DFT-r2SCAN run on Ta (Im-3m), at 6 GPa finished: average volume per atom = 17.7 Å^3/atom; vs experiment: Ta (Im-3m) at ambient pressure: volume = 18.01 Å³/atom (diffraction)